## Ga2PAs (P-4m2), (100) surface, 9.8 Å film
PBEsol+D3 results
calculated bandgap: 0.8 eV
measured: bulk Ga2PAs (alloy, F-43m): band gap = 2.0 eV (300 K)

## Co2Ni (P-3m1)
vdW-DF2 results
calculated bandgap: 0.0 eV

## YCu2Ge2 (I4/mmm), (100) face, 8.0 Å thick layer
LDA results
calculated bandgap: 0.0 eV

## ordered Sn0.25Ge0.75O2 (P2)
r2SCAN results
calculated bandgap: 2.4 eV

## SnGeSi4 (Imm2), (010) face, hydrogen-terminated film, 8.1 Å thick
HSE06 results
calculated bandgap: 1.6 eV

## antifluorite Li2Se (Fm-3m)
GW (G0W0 from PBEsol) results
calculated bandgap: 4.3 eV

## PbSnSTe (Pmmn), (100) face, 6.5 Å thick layer
PBEsol results
calculated bandgap: 0.0 eV

## SnGeO4 (P-421m), (100) surface, 4.6 Å film
PBE0@PBE results
calculated bandgap: 5.0 eV